DD-RSH-CAM with spin-orbit coupling predicts that O7 Se1 Te2 (Pmn2_1) has a calculated band gap of 5.80 eV.
r²SCAN gives Hf6 Pt1 Sb2 (P-62m) a calculated band gap of 0.00 eV.
G0W0 with spin-orbit coupling gives α-gallium oxide a calculated band gap of 5.22 eV. In the lab, Ga2O3 (R-3c) shows a band gap of 5.1 eV (α, corundum).
r²SCAN predicts that B2 Ni3 Ta4 (P-62m) has a calculated band gap of 0.00 eV.
r²SCAN gives calcium magnesium nitride (P-3m1) a calculated band gap of 2.77 eV. Experimentally, it has a band gap of 3.2 eV (trigonal P-3m1, powder, 300 K, diffuse reflectance).
G0W0 with spin-orbit coupling gives Be1 Ga4 Ge1 P8 Sn1 Zn1 (P-42m) a calculated band gap of 1.59 eV.
GGA-PBEsol predicts that Ru2 Si2 Y1 (I4/mmm) has a calculated band gap of 0.00 eV.
HSE gives Cd3 F7 Sb3 Sr5 (P4/nmm) a calculated band gap of 1.73 eV.
r²SCAN gives Be2 F17 H4 Li2 Lu2 N1 Na1 Sc1 (R3) a calculated band gap of 6.86 eV.
HSE gives hexagonal tungsten carbide (P-6m2) a calculated band gap of 0.00 eV. In experiments on it, the band gap is 0 eV (a metal, no gap).
r2SCAN+rVV10 predicts that Cl1 F1 In2 (Pmc2_1) has a calculated band gap of 0.57 eV.
r²SCAN predicts that C2 Hf1 Ta1 (R-3m) has a calculated band gap of 0.00 eV.
r²SCAN gives O1 Zn1 Zr3 (Pm-3m) a calculated band gap of 0.00 eV.
HSE gives Cu1 F1 S1 Sr1 (P4/nmm) a calculated band gap of 2.88 eV. Measurements on it find a band gap of 3.1 eV.
r²SCAN predicts that In2 Mg1 N2 S2 Zn1 (Pca2_1) has a calculated band gap of 1.06 eV.
HSE gives InGaTeO6 (P321) a calculated band gap of 3.63 eV.